formula, symmetry, functional, shear modulus [GPa], Young's modulus [GPa], Poisson ratio, density [g/cm³], hydrostatic bulk modulus [GPa], universal anisotropy index, lab value
Sc4Bi3Se, #65, r2SCAN+rVV10, 41.8, 105, 0.25, 7.32, 70.0, 0.86, -
LaAu3Al3, #59, r²SCAN, 35.8, 96.6, 0.35, 9.88, 105, 1.1, -
YZr4S8, #166, r²SCAN, 41.5, 102, 0.22, 4.00, 58.8, 0.80, -
ScHf4S8, #166, r²SCAN, 48.0, 117, 0.22, 6.23, 67.0, 0.59, -
TbN, Fm-3m, r²SCAN, 129, 310, 0.20, 9.61, 171, 0.01, "density 9.566 g/cm³ (X-ray), bulk modulus 176 GPa (high-pressure X-ray powder diffraction to 43 GPa)"
V5Ru2, #12, r²SCAN, 108, 282, 0.31, 8.23, 245, 0.26, -
CuPd2PtO6, Cmmm, r²SCAN, 49.7, 138, 0.39, 8.55, 199, 6.6, -
La2RhCu, #11, r²SCAN, 11.8, 33.2, 0.41, 7.57, 60.2, 2.0, -